Computed values

compound  space group  case  method  remark  result  experimental value
BaMnO3  P6_3mc, No. 186  using the r²SCAN-D3 relaxed structure  HSE06  on the structure from r²SCAN+D3, of the electrons alone, at long wavelengths  refraction index 2.14; optical birefringence 0.479  -
ZnCr2O4  Fd-3m  -  SCAN  -  lattice parameter a 8.304 Å  a = 8.33 Å (295 K, powder X-ray diffraction)